Compound; Space group; Method; Remark; B/G; Longitudinal elastic wave velocity (v_l) [km s⁻¹]; Shear wave velocity [km s⁻¹]; Debye sound velocity v_D [km s⁻¹]; Debye temperature [K]; Minimal lattice thermal conductivity (k_min) [W m⁻¹ K⁻¹]; measured
Zr2FeNiSb2; #122; r²SCAN; -; 1.74; 5.60; 3.20; 3.55; 398; 0.94; -
SrAu4Ge2; #12; r²SCAN; metallic, and in good metals electrons carry most of the heat; 3.65; 3.08; 1.38; 1.56; 167; 0.42; -
LuRhSn; P-62m; r²SCAN; metallic, and in good metals electrons carry most of the heat; 2.53; 4.13; 2.10; 2.36; 258; 0.63; -
Pd2HfSn; #59; r²SCAN; metallic, and in good metals electrons carry most of the heat; 4.85; 4.13; 1.66; 1.88; 215; 0.61; Pd2HfSn (I4/mmm): Debye temperature 171 K (polycrystal, calorimetric, T³ term of the low-temperature specific heat)